First-principles data

According to PBEsol, La3YCo4 (Imm2, orthorhombic) has a volume of 21.1 A^3/atom.
According to r2SCAN, orthorhombic tridymite (SiO2) (C2221) has a volume of 14.9 A^3/atom. As measured, it has a volume of 15.08 Å³/atom (diffraction).
At the r²SCAN+rVV10 level, ordered Si0.25Ge0.75 (R3m, rhombohedral) (+1.5% isotropic strain within the (0001) plane) shows a volume of 22.4 A^3/atom.
According to r2SCAN, Ir2ZnZr (I4/mmm, tetragonal) has a volume of 15.6 A^3/atom.